First-principles data

r2SCAN+SOC run on ScPdSi (space group P-6m2, #187), (11-20) facet, 8.4 Å thick layer finished: electron work function = 4.09 eV
PBEsol run on GdCo9Si2 (space group I41/amd, #141), palladium incorporated on the cobalt sublattice (12-fold site), sublattice concentration 1/18 finished: substitutional energy = -0.41 eV
r²SCAN run on Ba2HfNbO6 (space group Fm-3m, #225) finished: bulk modulus = 180 GPa
evGW@r2SCAN run on K3OBr (space group P4/mbm, #127) finished: calculated largest spacing between adjacent energy levels near the Fermi level = 3.042 eV, calculated energy of the lowest unoccupied state relative to the highest occupied state = 3.042 eV
PBEsol run on Ba9Ga4 (space group I4/m, #87), (001) facet, 8.4 Å thick layer finished: N(E) within ~0.2 eV of EF = 0.979 states/eV per atom
MACE-MPA-0 (machine-learned potential) run on HfTiAuCu (space group P4mm), (110) surface, 11.6 Å film finished: surface energy γ = 1.48 J/m^2
PBEsol run on Sr4YSe5 (space group I4/m, #87), zirconium incorporated on the strontium sublattice, sublattice concentration 1/16 finished: substitutional energy = 2.41 eV
r²SCAN run on Co3Ag2Cu2 (space group R3m, #160) finished: N(E) within ~0.2 eV of EF = 0.508 states/eV per atom, spin polarization near the Fermi level = -48.83 %, largest atomic spin magnetic moment = 2.030 Bohr magnetons
PBEsol run on CoTiO3 (space group R-3), (0001) surface, 4.6 Å film finished: surface energy γ = 0.76 J/m^2
PBEsol run on SrAu2Ge2 (space group Fmmm, #69) finished: average volume per atom = 21.1 A^3/atom [measured: SrAu2Ge2 (I4/mmm): volume 21.05 Å³/atom (diffraction)]
optB88-vdW run on Sb3Te2Se2 (space group C2/m, #12), (010) facet, 10.7 Å thick layer (remark: doubtful: it includes the strain energy of another functional's geometry) finished: surface energy γ = 0.46 J/m^2
HSE06 run on FeIr5In4 (space group P4/mmm, #123), (101) facet, 11.9 Å thick layer finished: magnetic moment = 0.50 μ_B/atom
PBEsol run on Sn5Ge5Si2 (space group Pm, #6), carbon incorporated on the germanium sublattice (next to 2 Ge and 2 Sn), sublattice concentration 1/10 finished: substitutional energy = 3.19 eV
BEEF-vdW run on MnSnSe4 (space group P-1, #2) finished: average volume per atom = 26.5 A^3/atom
N12 run on AlB2N3 (space group P63/mcm), sheet, 2 layers finished: CBM depth below vacuum = 1.59 eV
PBEsol run on KGeTaS5 (space group P-1, #2), zirconium incorporated on the tantalum sublattice, sublattice concentration 1/6 finished: substitutional energy = -0.50 eV